First-principles data

We ran r²SCAN on Rb2TeBr4I2 in C2/m and found that its volume per atom is 39.3 Å^3/atom. We ran PET-MAD-S 1.6+D3(BJ) (machine-learned potential) on monoclinic Mg₃RbKGeP₄ in P2, no. 3 (+2.4% uniaxial strain parallel to [001]) and found that its volume per atom is 24.8 Å^3/atom. When tetragonal AlMn₃V₂ in P4/mmm, no. 123 is calculated with r²SCAN+rVV10 (remark: doubtful), the volume per atom is 13.6 Å^3/atom. In the lab, SnRh (P213) shows a volume of 16.92 Å³/atom (diffraction). We ran HSE03 on cubic SnRh in P2₁3, no. 198 and found that its volume per atom is 17.0 Å^3/atom. We ran GGA-PBEsol on tetragonal Al₄NPSbAs in I4̄, no. 82 and found that its volume per atom is 19.4 Å^3/atom. We ran r²SCAN on SrHg2In2 in I4/mmm and found that its volume per atom is 27.2 Å^3/atom. We ran GGA-PBEsol on tetragonal CrTi₄ in I4/m, no. 87 (+3% biaxial strain parallel to (001)) and found that its volume per atom is 16.0 Å^3/atom. We ran PET-OMAD-S (machine-learned potential) on rhombohedral Ga₃In₄N₇ in R3m, no. 160 and found that its volume per atom is 13.7 Å^3/atom. We ran vdW-DF-cx on LaAl2C2 in P-3m1 and found that its volume per atom is 13.9 Å^3/atom. We ran HSE06 on tetragonal Sr₅Se₄Te in I4/m, no. 87 and found that its volume per atom is 32.2 Å^3/atom. When monoclinic AlGa₂InN₂P₂ in Pm, no. 6 is calculated with GGA-PBEsol, the volume per atom is 16.3 Å^3/atom. We ran vdW-DF on hexagonal Mo₂P₃ in P6̄m2, no. 187 and found that its volume per atom is 16.5 Å^3/atom.